## Pb2ZrNbO6 (P4/mmm), 4 GPa
DFT (LDA) results
mean density of states in a window of roughly ±0.2 eV centred on EF: 0.409 states/eV per atom

## BP (P63/mmc)
optB88-vdW results
mean atomic volume: 16.2 Å³ per atom
observed: BP (F-43m): volume = 11.68 Å³/atom (diffraction)

## BaSrSnTiO6 (Pmmm)
DFT (LDA) results
remark: doubtful: it includes the strain energy of another functional's geometry
formation energy from the elements: -3.03 eV/atom

## SnO, sheet
DFT-PBEsol results
length of lattice vector a: 3.779 angstrom
average nearest-neighbour interatomic distance: 2.226 angstrom
thickness between the outermost atoms: 2.352 angstrom

## InAlSb2 (P-4m2), -2.25% biaxial strain parallel to (001), zero out-of-plane strain
DFT-PBEsol results
remark: without LO-TO splitting
maximum zone-center phonon frequency (no LO-TO splitting): 326 cm-1

## FeRu (P4/mmm), uniaxial strain ε = -0.5% along [100]
DFT-PBEsol results
remark: doubtful
mean atomic volume: 11.7 Å³ per atom

## Ge3Sb5 (P4mm)
DFT-PBEsol results
remark: doubtful: it includes the strain energy of another functional's geometry
formation energy from the elements: 0.14 eV/atom

## Cd2SSe (P3m1), uniaxial strain ε = +1% along [0001]
DFT-HSE06 results
computed band gap: 1.31 eV

## LiBeAs (P6_3/mmc)
DFT-PBE results
average electron effective mass: 0.26 m_e

## PdAu (R-3m), biaxially strained by +3.6% in the (10-10) plane
EAM (force field) results
strain energy Es: 19.77 meV/atom
average in-plane stress (σxx + σyy)/2 (tensile > 0): 5.277 GPa

## BaSrNiO3 (C2/c)
PBE+U results
formation energy from the elements: -2.33 eV/atom

## CaV4O8 (R-3m)
DFT-r2SCAN results
largest on-site spin moment: 1.548 Bohr magnetons

## CuH4CoO4 (P-1), +1.6% [100] uniaxial strain, lateral dimensions fixed
rVV10 results
computed band gap: 0.15 eV

## HfTa4C5 (R-3m), +0.5% biaxial strain in the (0001) plane
DFT-PBEsol results
length of lattice vector a: 3.178 angstrom
lattice parameter c: 38.56 angstrom
D_calc: 14.22 g/cc
average nearest-neighbour interatomic distance: 2.232 angstrom
minimum distance from C to its nearest neighbors: 2.220 angstrom
maximum distance from C to its first-shell neighbors: 2.282 angstrom

## TiMoAl6 (P4/mmm)
DFT-r2SCAN results
computed band gap: 0.00 eV

## fcc Co
DFT-r2SCAN results
mean density of states in a window of roughly ±0.2 eV centred on EF: 0.646 states/eV per atom
⟨vF⟩: 5.394 10⁵ m/s
spin polarization near the Fermi level: -60.75 %
largest on-site spin moment: 1.874 Bohr magnetons
observed: Co (cubic close-packed (fcc), nanocrystalline, Fm-3m): ordered moment = 1.8 μB (film, 21.6 nm, for Co, 300 K, SQUID magnetometry)

## GaAlN2 (Pmn2_1), 6 GPa
DFT-PBEsol results
maximum distance from N to its first-shell neighbors: 1.936 angstrom
change in cell volume: -2.846 %

## CoO (R3m), -1% biaxial strain in the (0001) plane
PBE+U results
magnetization M: 0.00 μB per atom

## Sn3Pb5Si4 (P3m1)
PET-MAD-S 1.6 (machine-learned potential) results
remark: doubtful: it relaxed to a cell whose proportions differ from the given one's by over 8%
mean atomic volume: 31.1 Å³ per atom

## CoNiCuAl3 (Amm2), strained +1.5% in shear between [100] and [001]
EAM (force field) results
strain energy Es: 0.592 meV/atom
σ_shear: 0.948 GPa

## Na2SO4-V
DFT (LDA) results
maximum distance from Na to its first-shell neighbors: 2.451 angstrom

## SnCd3Se2Te2 (Pm)
r2SCAN+rVV10 results
lowest zone-center optical phonon frequency (negative if imaginary): 16.50 cm-1

## MnRuCo2Pb2 (P-3m1)
DFT-PBEsol results
magnetization M: 0.92 μB per atom

## In3PAs2 (Imm2)
DFT-PBEsol results
incompressibility: 59 GPa